{"formula": "Al₂In₂PAsSb₂", "sg": "#8", "case": "uniaxial [100] strain of -1%", "xc": "MACE-MPA-0 (machine-learned potential)", "remark": "without LO-TO splitting", "highest Γ-point phonon frequency [cm^-1]": 339}
{"formula": "CuAgCoBr4", "sg": "I-4", "case": "+3% uniaxial strain along [110]", "xc": "DFT (PBEsol)", "remark": "without LO-TO splitting", "highest Γ-point phonon frequency [cm^-1]": 241}
{"formula": "magnesium mercury zinc selenide (MgHgZn₂Se₄)", "sg": "#121", "xc": "r2SCAN meta-GGA", "remark": "without LO-TO splitting", "highest Γ-point phonon frequency [cm^-1]": 307}
{"formula": "LaBiO₂Cl₂", "sg": "#99", "xc": "DFT (PBEsol)", "remark": "without LO-TO splitting", "highest Γ-point phonon frequency [cm^-1]": 462}
{"formula": "nickel germanide (Ni₇Ge)", "sg": "#225", "xc": "HSE06 hybrid DFT", "remark": "doubtful; without LO-TO splitting", "highest Γ-point phonon frequency [cm^-1]": 298}
{"formula": "titanium aluminum silicide (TiAlSi)", "sg": "#63", "xc": "PET-OMAD-S (machine-learned potential)", "remark": "without LO-TO splitting", "highest Γ-point phonon frequency [cm^-1]": 405}
{"formula": "intermetallic BaRh₂Sn", "sg": "#166", "case": "uniaxial [0001] strain of +1.5%", "xc": "DFT (PBEsol)", "remark": "without LO-TO splitting", "highest Γ-point phonon frequency [cm^-1]": 219}
{"formula": "SrCaY₂Au₄Zn₄", "sg": "#12", "xc": "DFT (PBEsol)", "remark": "without LO-TO splitting", "highest Γ-point phonon frequency [cm^-1]": 192}
{"formula": "zinc lead oxide (ZnPb₃O₄)", "sg": "#25", "xc": "r²SCAN+rVV10", "remark": "without LO-TO splitting", "highest Γ-point phonon frequency [cm^-1]": 527}
{"formula": "lithium thallium iodide (Li₂TlI₃)", "sg": "#115", "case": "at 1 gigapascals", "xc": "DFT (PBEsol)", "remark": "without LO-TO splitting", "highest Γ-point phonon frequency [cm^-1]": 383}
{"formula": "BTeF", "sg": "#38", "xc": "r²SCAN+D3(BJ)", "remark": "without LO-TO splitting", "highest Γ-point phonon frequency [cm^-1]": 1305}
{"formula": "wurtzite CdTe", "case": "under biaxial strain of +2% in the (11-20) plane", "measured": "unstrained CdTe (F-43m): highest zone-centre phonon 141 cm⁻¹ (Raman scattering)", "xc": "HSE06 hybrid DFT", "remark": "without LO-TO splitting", "highest Γ-point phonon frequency [cm^-1]": 133}